crystal & space group & case & functional & remark & calculated VBM–CBM gap [eV] & experimental value \\
\hline
BaSrMo2O8 & Pm & - & PBE0 & - & 6.42 & BaSrMo2O8 (alloy, I41/a): band gap 4.71 eV (nanostructure, UV-visible absorption) \\
Ni₃Si₂Zr & P6/mmm & - & hybrid DFT (HSE06) & - & 0.00 & - \\
ordered GeS₁.₅Te₀.₅ & Pmn2₁ & - & rev-vdW-DF2 & doubtful: it relaxed to a cell whose proportions differ from the given one's by over 8% & 0.00 & - \\
monoclinic Ga₂S₃ & Cc & (001) in-plane biaxial strain of +1.2% & DD-RSH-CAM & - & 3.54 & unstrained Ga2S3 (Cc): band gap 2.8 eV \\
MnO₆Ta₂ & C2/m & fixed MnV₂O₆ cell & r2SCAN50 & - & 6.68 & - \\
CdS₃Zn₂ & P3m1 & (112̄0) plane strained biaxially by +2.4%, remaining dimensions unchanged & GLLB-SC & - & 2.57 & - \\
IO₆PtRb & P312 & - & hybrid DFT (HSE06) & - & 3.87 & - \\
Co4P4SeS3 & R3 & - & GW (G0W0@HSE06) & - & 2.42 & - \\
RuO2 & P42/mnm & +1% biaxial strain in the (110) plane & DFT (LDA) & - & 0.00 & unstrained RuO2 (P42/mnm): band gap 0 eV (a metal, no gap) \\
Al6P2AsSb3 & P3m1 & +1.5% biaxial strain in the (11-20) plane & hybrid DFT (HSE06) & - & 0.80 & - \\
Ir₃Pb₂Sn & R32 & - & HSE12s & - & 0.00 & - \\
AlCuMg₂ & Amm2 & - & vdW-DF3-opt2 & - & 0.00 & - \\
Te₈Tl₃Y₃Zr & R3̄m & - & DFT (LDA) & - & 0.17 & - \\
Ge₂InO₇Sc & C2 & fixed YScGe₂O₇ cell & r2SCAN0 & - & 5.63 & - \\
V2Rh2ZnIn & P4mm & - & WC & - & 0.00 & - \\
Al₄As₃BSb₂ & R3m & at 2 GPa & hybrid DFT (HSE06) & - & 0.00 & - \\
InS & R3m & - & r2SCAN+D4 & - & 1.25 & InS (β, orthorhombic, Pnnm): band gap 2.07 eV (indirect) \\
NaPoScTe & R3̄m & - & hybrid DFT (HSE06) & - & 1.13 & - \\
ordered Mg₀.₅Zn₀.₅O & C222 & fixed CdZnO₂ cell & DFT (r2SCAN) & - & 2.01 & Mg0.5Zn0.5O (alloy, P63mc): band gap 4.5 eV (film) \\
InAl3P2SbAs & Amm2 & - & HISS+SOC & - & 0.76 & - \\
Mo₃SSe₃Te₂ & P3m1 & fixed Zr₃SSe₃Te₂ cell & rVV10 & - & 0.00 & - \\
C₂SiTi & P4̄m2 & at 6 GPa & r2SCANh & - & 1.49 & - \\
ordered In₀.₅Al₀.₅BP₂ & Pmm2 & at 5 GPa & evGW0@PBEsol & - & 0.81 & - \\
CrSi₄W & F222 & - & DFT (LDA) & - & 0.00 & - \\
Hf₃Si₂ & P4/mbm & - & HSE03 & - & 0.00 & - \\
ordered CuGaSe₀.₅S₀.₅Te & C2 & - & hybrid DFT (HSE06) & - & 1.31 & - \\
L12 Pd₃Ti & - & uniaxially strained by -1.5% along [111] & hybrid DFT (HSE06) & - & 0.00 & - \\
BrF₅ & Cmc2₁ & at 4.5 GPa & rVV10 & - & 2.63 & - \\
HfMgAl2 & P4/mmm & - & hybrid DFT (HSE06) & - & 0.00 & - \\
Sr2Ni2OSe2F2 & I4/mmm & at 12 GPa & HSE12s & - & 0.00 & - \\
ordered Sc₁.₅Ga₀.₅YN₃ & P6̄m2 & - & hybrid DFT (HSE06) & - & 2.25 & - \\
C₄V₃Zr & Pmmm & - & DFT (PBEsol) & - & 0.00 & - \\